Computed values

Task: estimate the HSE06 hybrid DFT result for Ba4AgZn (P4/mmm).
Answer: ΔHf -0.1 eV/atom

Task: estimate the GGA-PBEsol result for MnSn2 (Pnnm) (remark: not the ground state).
Answer: volume 21 A^3/atom
In experiments on MnSn2 (I4/mcm), the volume is 19.94 Å³/atom (157 K, diffraction).

Q: What does HLE17 give for Sc2In2YN5 (R-3m)?
A: The orientationally averaged effective hole mass (harmonic average) is 0.515 mₑ.

Q: What does GGA-PBEsol give for In4GaN2Sb3 (R3m) (remark: without LO-TO splitting)?
A: The highest Γ-point phonon frequency is 510 cm⁻¹.